* ZnS, (10-10)-oriented film, thickness ≈ 13 Å, O substituted for the outermost S: DFT (PBE) conduction band minimum below the vacuum level 3.99 eV
* ordered In0.5Al0.5Sb (010) surface (Cm), 11.5 Å thick film: DFT (PBE) surface energy 0.25 J m-2
* Sn2SiS4 (P2_1/c): DFT-LDA (remark: doubtful: it includes the strain energy of another functional's geometry) enthalpy of formation -0.76 eV/atom
* AuInSe2, neutral vacant Au site in a sheet, supercell of 36 atoms: DFT (PBE) (remark: doubtful) work function φ 4.66 eV
* Sc2AlN3, (10-10)-oriented film, ≈8-Å-thick layer, film plane {211} in the underlying cubic frame, outermost Sc exchanged for Y: DFT (PBE) VBM depth below vacuum 3.08 eV
* AuGa (010) surface (Pnma), 5.6 Å thick film: RPBE calculated electronic band gap 0.00 eV; vs measured: bulk AuGa (B31, Pnma): band gap 0 eV (a metal, no gap)
* Ta3GeSi5 (001) surface (C2), 13.3 Å thick film: DFT (PBE) surface energy 2.35 J m-2
* In6TeS5, two-dimensional crystal: DFT (PBE) (remark: doubtful) conduction band minimum below the vacuum level 4.39 eV
* Mg2ZnCd3O6 (Cm): DFT (PBEsol) volume 13.9 Å^3/atom
* CeRh2P2 (P4/nmm): MACE-MPA-0 (machine-learned potential) enthalpy of formation -1.14 eV/atom
* HfZr2N3 (Immm): DFT (PBEsol) volume 11.6 Å^3/atom
* Al3GaTeSeS2, two-dimensional crystal: r2SCAN meta-GGA (remark: doubtful) VBM depth below vacuum 5.21 eV
* Ag6AlIn5O12 (P-31m): DFT (PBEsol) calculated electronic band gap 0.45 eV
* Ti (0001) surface (P6/mmm), 13.2 Å thick film: DFT (PBE) surface energy 2.48 J m-2; vs measured: Ti (phase not stated): mean surface energy 1.7 J/m² (high temperature, printed temperature unit doubtful)
* TlF, two-dimensional crystal: HSE03 calculated electronic band gap 4.42 eV
* CoCu (P-3m1): DFT (PBEsol) calculated electronic band gap 0.00 eV
* Sb2S2BrI (Pmn21): PBEsol+D3 (remark: doubtful) hole effective mass m_h* harmonically averaged over directions 1.516 mₑ
* Sc2BiO4Br (P4/mmm): DFT (PBE) (remark: without LO-TO splitting) maximum zone-center phonon frequency (no LO-TO splitting) 486 1/cm
* Na2Cd3SeS3 (R3m): PET-OMAD-S (machine-learned potential) volume 25.3 Å^3/atom
* ordered W0.5Mo0.5Se2 (Pmma), two-dimensional crystal, 2L: r²SCAN+rVV10 conduction band minimum below the vacuum level 3.95 eV
* CsScBr2Cl (P4/mmm): SCAN enthalpy of formation -2.06 eV/atom
* ordered Si0.5Ge0.5 (100) surface (C2/m), H-terminated 12.8 Å slab: r2SCAN meta-GGA conduction band minimum below the vacuum level 3.59 eV
* Sn4TeS3Se4 (P3m1), two-dimensional crystal, 2L: PBE+D3(BJ) electron effective mass 0.32 mₑ
* ZnGeN2 (11-20) surface (R3m), 4.8 Å thick film: BLYP calculated min. direct gap 0.826 eV; vs measured: bulk ZnGeN2 (Pna21): band gap 3.4 eV (photoluminescence)
* Zn (Cmcm): DFT (PBEsol) volume 14.2 Å^3/atom; vs measured: Zn (P63/mmc): volume 15.21 Å³/atom (diffraction)
* RuCoNiGe6 (110) surface (Imm2), 13.1 Å thick film: SevenNet-l3i5 (machine-learned potential) surface energy 0.75 J m-2
* AlInO3 (R3c): SevenNet-l3i5+D3(BJ) (machine-learned potential) modulus of rigidity (Hill average) 97.26 GPa, polycrystalline Young's modulus (Hill) 245.8 GPa, elastic stiffness constant C11 363.1 GPa, elastic stiffness constant C12 151.6 GPa, elastic stiffness constant C13 86.81 GPa, elastic stiffness constant C33 240.1 GPa
* Cs2HfCl6 (Fm-3m), S substituting for Cl, 1 in 24: HSE06 hybrid DFT (remark: doubtful: the cells may be in different spin or electronic states, so their differences needn't come from the stated change) calculated largest eigenvalue gap in the neighborhood of the Fermi level 2.688 eV, calculated occupied-unoccupied gap 1.726 eV; vs measured: undoped Cs2HfCl6 (Fm-3m): optical gap 5.6 eV (powder, photoluminescence excitation maximum of the intrinsic 375 nm emission)
* ordered W0.5Mo0.5Te2 (Pmma): rev-vdW-DF2 volume 25.4 Å^3/atom
* ZrSiO4 (110) surface (I4_1/amd), 9.3 Å thick film: rigid-ion Morse (force field) surface energy 2.27 J m-2
* HfZrGe2O8 (C2), Al replacing Ge (site 1 of 2), 1 of 4 replaced: r2SCAN meta-GGA substitution energy E_sub -1.34 eV
* TaNbN2 (Pc): SevenNet-0 (machine-learned potential) bulk modulus B_0 324 GPa